AuSnSb in P2_13, no. 198, +1% biaxial strain in the (001) plane; PBEsol; cell volume per atom 25 Å³/atom
Ni3Co4Ga in P4/mmm, no. 123; PET-OMat-S (machine-learned potential); ΔEf 0.0 eV/atom
CsAuO in I4/mmm, no. 139; BEEF-vdW; cell volume per atom 29 Å³/atom; vs measured: volume = 26.54 Å³/atom (diffraction)
Hf2MnOs3 in R-3m, no. 166; mBEEF; N(E) within ~0.2 eV of EF 0.674 states/eV per atom; spin polarization P close to the Fermi level -3.51 %; largest atomic spin magnetic moment 3.054 μ_B
V3Zn2 in I4/mmm; PBEsol+DMFT; highest long-lived on-site d-electron moment in the paramagnetic (PM) phase 0.355 μ_B; largest unscreened (instantaneous) d-shell local moment 1.979 μ_B; quasiparticle mass renormalisation 1.407
NbWMoSe6 in Cm, -3% biaxial strain in the (010) plane; r2SCAN; calculated VBM–CBM gap 0.0 eV
Pt4NiCu3 in P4/mmm, no. 123, +3% uniaxial strain along [100], other dimensions held; r2SCAN; N(E) within ~0.2 eV of EF 0.651 states/eV per atom; spin polarization P close to the Fermi level -32.84 %; largest atomic spin magnetic moment 1.141 μ_B; energy difference ΔE with respect to the unstrained lattice 10.46 meV per atom; σ_uniaxial (tensile > 0) 8.202 GPa
Mn4C3O in R-3m, no. 166; r2SCAN; mass per unit volume 6.174 g/cm3; mean NN distance 2.045 Å; unit cell dimension a 2.945 Å; c lattice constant 29.21 Å; ⟨d⟩ from the Mn site to its 6 NNs 2.093 Å
IrBiTe in Pmn2_1, no. 31; vdW-DF2 (remark: without LO-TO splitting); ω_max(Γ) 156 1/cm
K2LiAgPbO4 in Cm, no. 8; LDA (remark: doubtful: it includes the strain energy of another functional's geometry); ΔEf -1.4 eV/atom
B2CS in I-42d, no. 122; SevenNet-0 (machine-learned potential); incompressibility 183 GPa
Na2SiS3 in C2/m, no. 12; r2SCAN; electron band mass 0.72 mₑ
Ni7CuN2 in P4/mmm, on the lattice of Mn7CuN2; r2SCAN; mean NN distance 2.141 Å; average first-shell bond length around the Ni site 2.381 Å
TlSnBi in I4mm, no. 107; PBEsol+D3 (remark: doubtful: it relaxed to a cell whose proportions differ from the given one's by over 8%); N(E) within ~0.2 eV of EF 0.525 states/eV per atom; average Fermi velocity 9.927 10⁵ m/s
Hf4NbN4 in I4/m, no. 87; PBEsol; single-crystal elastic constant C33 519.6 GPa; single-crystal elastic constant C44 124.3 GPa; ν (Hill average) 0.254; polycrystalline longitudinal sound velocity 5.951 km/s; isotropic aggregate VS 3.420 km/s; Debye characteristic temperature from elastic data 489.2 K
Cr3GaC2 in P63/mmc; HSE06; calculated VBM–CBM gap 0.0 eV
Ge2BiO3 in C2/m, no. 12; r2SCAN+rVV10; N(E) within ~0.4 eV of EF 0.191 states/eV per atom
CoPtAl2 in P2_1, no. 4, -1.5% uniaxial strain along [100]; PET-OMat-S (machine-learned potential); cell volume per atom 13 Å³/atom
Mn4Co8SnPb3 in Pm-3m, no. 221, +1.6% uniaxial strain along [001], other dimensions held; PBEsol; mean NN distance 2.584 Å; shortest Co–neighbor distance in the first coordination shell 2.564 Å; maximum distance from Co to its first-shell neighbors 3.084 Å
In5GaP2As4 in P4mm, no. 99, at 1.5 GPa; r2SCAN; volume change -1.867 %
AgZnNbO4 in I-4, -0.75% biaxial strain in the (001) plane; HSE06; calculated minimum direct band gap 4.370 eV; energy difference ΔE with respect to the unstrained lattice 0.310 meV per atom; direction-averaged in-plane stress σip (positive for tension) -0.273 GPa
Sc3Au2Al4 in C2/m, no. 12; r2SCAN; cell volume per atom 18 Å³/atom
Ta6AlGaP in P-6, no. 174; r2SCAN; calculated VBM–CBM gap 0.0 eV
Pd7PbP2 in I4/mmm, no. 139, +2.4% biaxial strain in the (001) plane, other dimensions held; r2SCAN; mean NN distance 2.541 Å; shortest Pb–neighbor distance in the first coordination shell 2.896 Å; maximum distance from Pb to its first-shell neighbors 2.994 Å
Cu2CdSiS2Te2 in C2, no. 5; r2SCAN; ΔEf -0.4 eV/atom
Ca2LaNbO6 in P21/c; PET-MAD-S 1.6 (machine-learned potential); cell volume per atom 14 Å³/atom
Al7As3Bi4 in R3m; r2SCAN; ΔEf -0.2 eV/atom
α-nitrogen (N); DD-PBE0; calculated VBM–CBM gap 14.7 eV; vs measured: N2 (Pa-3): optical gap = 8.5 eV (film, 6 K, VUV absorption)
LaBr3 in R-3, no. 148, on the lattice of YBr3; rVV10; calculated VBM–CBM gap 3.2 eV; vs measured: unstrained LaBr3 (P63/m): band gap = 5.9 eV
TlCoCrO6 in P312, no. 149; r2SCAN; ΔEf -1.2 eV/atom
CaCu2O3 in Cmmm; BLYP; N(E) within ~0.2 eV of EF 0.325 states/eV per atom
Ti3MoSi4 in Pmmm, no. 47, -1.5% biaxial strain in the (001) plane; PBEsol; N(E) within ~0.2 eV of EF 0.594 states/eV per atom; energy difference ΔE with respect to the unstrained lattice 3.412 meV per atom; direction-averaged in-plane stress σip (positive for tension) -2.329 GPa